First-principles data

When MgCdAsCl (P3m1) is calculated with WC (remark: doubtful: it includes the strain energy of another functional's geometry), the formation energy is -0.5 eV/atom.
We ran GW (G0W0 from PBEsol) on NaYAsBr (R3m, rhombohedral) (biaxially strained by +2% in the (0001) plane, cell otherwise fixed) and found that its calculated band gap is 3.0 eV.
When zinc blende ZnS (F-43m) is calculated with PBEsol+D3(BJ), the volume is 19 Å³/atom. Experiment gives ZnS (F-43m) a volume of 20.51 Å³/atom (diffraction).
We ran PBEsol+D3 on lithium silver antimonide (Li₂AgSb) (Cmcm, orthorhombic) and found that its volume is 19 Å³/atom. Experimentally, Li2AgSb (F-43m) has a volume of 17.83 Å³/atom (diffraction).
We ran DFT (PBE) on a sheet of Hf4PtS8TeSe (+1.5% biaxial strain in its plane) and found that its mean distance to the nearest neighbour is 2.544 Å, its height between the outermost atoms is 3.548 Å, its shortest distance from Se to its first shell of neighbours is 2.656 Å and its longest distance from Se to its first shell of neighbours is 2.729 Å.
We ran DFT (r2SCAN) on strontium nitride (Sr₂N) (R3̄m, rhombohedral) (under uniaxial strain of +1% in the [0001] direction) and found that its volume is 30 Å³/atom.
We ran DFT (r2SCAN) on copper bromide (CuBr₂) (P4/mmm, tetragonal) (remark: doubtful) and found that its density of states within about 0.2 eV of the Fermi level is 0.533 states/eV per atom.
We ran HSE06@PBE on gallium aluminum arsenide (Ga₂Al₅As₇) (C2, monoclinic) (ordered C2 structure with 43% unlike-atom pairs) and found that its calculated band gap is 2.1 eV.
When VNbO4 (Cmmm) (on the lattice of TaNbO4) is calculated with DFT (PBEsol), the calculated band gap is 0.0 eV.
When Pt₂NiCuAl₅ intermetallic (P3m1, trigonal) (at 4.5 gigapascals) is calculated with DFT (PBEsol), the volume is 16 Å³/atom.
We ran PET-OMAD-S (machine-learned potential) on rhenium molybdenum oxide (Re₃MoO₁₂) (Im3̄m, cubic) and found that its volume is 13 Å³/atom.
When manganese sulfide (Mn₃S₄) (Fd3̄m, cubic) is calculated with DFT (PBE) (remark: not the ground state), the net magnetic moment is 1.7 μB/atom.
When Al₆Ga₂P₇N (Cm, monoclinic) ([001], [010] shear strain component = +3%) is calculated with DFT (PBE), the calculated band gap is 0.6 eV.
When ordered In₀.₅Sc₀.₅N (P3m1, trigonal) (under uniaxial strain of +2% in the [11̄00] direction) is calculated with GW (G0W0 from LDA), the calculated band gap is 2.2 eV.
When zirconium cobalt nitride (ZrCoN₂) (R3̄m, rhombohedral) is calculated with DFT (PBEsol) (remark: not the ground state), the density is 7.591 g/cm³, the mean distance to the nearest neighbour is 2.123 Å, the lattice constant a is 3.179 Å, the lattice constant c is 13.36 Å and the mean distance from the Co site to its 6 nearest neighbours is 2.097 Å.
When Pd₃Co₃Si₂Ge (Pm, monoclinic) ([001], [010] shear strain component = +6.75%) is calculated with DFT (LDA), the density of states within about 0.2 eV of the Fermi level is 0.852 states/eV per atom, the spin polarisation near the Fermi level is -36.41 % and the largest spin moment on one atom is 0.850 μB.